According to rigid-ion Morse (force field), orthorhombic ZrSi2O6 (C222) (+1.5% equibiaxial strain in (001)) has a ΔE vs. the undeformed cell of 2.062 meV/atom and a ⟨σ∥⟩ (tension positive) of 1.248 GPa.
At the SevenNet-0 (machine-learned potential) level, cubic RuSi2 (Fm-3m) shows a lowest optical phonon frequency at Γ (imaginary shown as negative) of 161.7 cm⁻¹.
At the HSE03 level, a sheet of BiSbS3 shows a calculated electronic band gap of 1.24 eV.
According to WC, orthorhombic ordered NbAs0.25P0.75 (Pmm2) (remark: doubtful) has a mean density of states in a window of roughly ±0.2 eV centred on EF of 0.131 states/eV per atom.
According to PBE, orthorhombic Sr4Mn5As5 (Amm2) has a ΔHf of -0.45 eV atom⁻¹.
When GaN (P63mc) is measured, the volume is 11.52 Å³/atom (diffraction). According to BLYP, beta-GaN has a volume per atom of 12.3 Å³ per atom.
According to PBE+D3(BJ), trigonal Al4TeSe2S (P3) (+2% equibiaxial strain in (0001)) has a volume per atom of 26.0 Å³ per atom.
At the MACE-MPA-0+D3(BJ) (machine-learned potential) level, tetragonal ZnF2 (uniaxial strain ∥ [100]: -0.8%) shows a ΔE vs. the undeformed cell of 0.146 meV/atom and a σ_uniaxial (tensile > 0) of -0.472 GPa.
At the r2SCAN level, hexagonal Nb3AlC2 (P63/mmc) (-1% equibiaxial strain in (0001)) shows an ε⊥ (normal to the (0001) plane) of 0.766 %.
At the PBEsol level, Pb3Sn2S2Se3 (R3m) (-3% biaxial strain in the (001) plane) shows a ΔE vs. the undeformed cell of 11.78 meV/atom and a ⟨σ∥⟩ (tension positive) of -2.395 GPa.
At the PBE+D3(BJ) level, trigonal Hf2VSnSe8 (P-3m1) (sheared by +4.5% between the [11-20] and [1-100] axes) shows a mean density of states in a window of roughly ±0.4 eV centred on EF of 0.311 states/eV per atom, a spin polarization ratio near the Fermi energy of 55.75 %, a maximum site-projected spin moment of 1.354 μB, a ΔE vs. the undeformed cell of 5.700 meV/atom and a shear stress σs of 1.799 GPa.
At the PBE level, monoclinic HfZrGe4Si2O16 (C2/m) (-1.5% equibiaxial strain in (001)) shows a calculated minimum vertical band gap of 1.889 eV.
In the lab, ZrSe2 (hexagonal, P-3m1) shows a density of 5.48 g/cm³. According to PBE+D3(BJ), cubic ZrSe2 (Fm-3m) has a ρ_calc of 5.958 g/cm3, a mean nearest-neighbour distance of 2.825 Å, a lattice parameter a of 6.525 Å and a shortest interatomic distance involving Zr of 2.825 Å.
At the LDA level, hexagonal Nb4C3Hf (P63/mmc) shows a mean density of states in a window of roughly ±0.4 eV centred on EF of 0.567 states/eV per atom.
At the MACE-MPA-0 (machine-learned potential) level, InSbSe2 (I4/mcm) shows a ΔHf of -0.13 eV atom⁻¹.
According to WC, orthorhombic ordered Sn0.5Si0.5O2 (Cmmm) has a calculated minimum vertical band gap of 2.123 eV.